HSE06 gives Rh substituting for Si in zinc metasilicate ilmenite (1 out of 8) a calculated widest gap near the Fermi level of 2.667 eV, a calculated gap between filled and empty levels of 1.785 eV, a net spin moment of the cell of 1 μB and a largest spin moment on one atom of 0.708 μB.
HSE06 predicts that P substituting for As (site 5 of 6) in Ga₂AlB₃As₆ (P1) (1 out of 24) has a calculated widest gap near the Fermi level of 1.121 eV and a calculated gap between filled and empty levels of 1.121 eV.
HSE06 predicts that Sr substituting for Y in YScIn2N4 (P21/m) (1 in 4) has a calculated widest gap near the Fermi level of 2.015 eV and a calculated gap between filled and empty levels of 0.000 eV.
HSE06 gives Sn substituting for P (site 1 of 4) in HgGa4P4Se (Cm) (1 in 12) a calculated widest gap near the Fermi level of 0.989 eV and a calculated gap between filled and empty levels of 0.000 eV.
In experiments on BaTiO3 (P4mm), the band gap is 3.4 eV (bulk). HSE06 predicts that BaTiO3 (C2221) has a calculated widest gap near the Fermi level of 3.608 eV and a calculated gap between filled and empty levels of 3.608 eV.
HSE06 predicts that a neutral interstitial F atom in InGa₃Se₄Te₂ (Cm) (simulation box of 30 atoms) has a calculated widest gap near the Fermi level of 1.425 eV and a calculated gap between filled and empty levels of 0.000 eV.
HSE06 predicts that a neutral vacancy on the Se sublattice (site 2 of 4) in WMo₃Se₈ (Imm2) (simulation box of 24 atoms) has a calculated widest gap near the Fermi level of 0.625 eV and a calculated gap between filled and empty levels of 0.625 eV.
When Cu2ZnGeS4 (I-4) is measured, the band gap is 2.25 eV (single crystal, spectroscopic ellipsometry at room temperature). r²SCANh gives kesterite-type CZGeS a calculated widest gap near the Fermi level of 1.721 eV and a calculated gap between filled and empty levels of 1.721 eV.
HSE06 gives Ge₇SbSSe₆Te (P1) (middle dopant–dopant configuration) a calculated widest gap near the Fermi level of 0.571 eV and a calculated gap between filled and empty levels of 0.271 eV.
HSE06 predicts that Se substituting for S in Cu₂ZnGeS₂Te₂ (C2) (1 out of 8) has a calculated widest gap near the Fermi level of 0.990 eV and a calculated gap between filled and empty levels of 0.990 eV.
As measured, Sr2Sb2O2S3 (P21/c) has a band gap of 2.44 eV (powder, diffuse reflectance). PBEsol gives Sr₂Sb₂O₂S₃ (C2/m) a calculated widest gap near the Fermi level of 0.966 eV and a calculated gap between filled and empty levels of 0.966 eV.
HLE17 gives ZrSn3S5Se3 (P3m1) a calculated widest gap near the Fermi level of 1.079 eV and a calculated gap between filled and empty levels of 1.079 eV.
HSE06 predicts that a neutral H self-interstitial in RbH₄VO₂F₄ (C2/c) (simulation box of 24 atoms) (remark: doubtful) has a calculated widest gap near the Fermi level of 3.183 eV.
MS2 gives Sn₆GeO₈ (P6₃mc) a calculated widest gap near the Fermi level of 1.836 eV and a calculated gap between filled and empty levels of 1.836 eV.
HSE06+D3(BJ) gives HfZr₃S₆Se₂ (P2/m) a calculated widest gap near the Fermi level of 1.243 eV and a calculated gap between filled and empty levels of 1.243 eV.
HSE12s gives Sn2Ge6Se7Te (Pm) a calculated widest gap near the Fermi level of 1.146 eV and a calculated gap between filled and empty levels of 1.146 eV.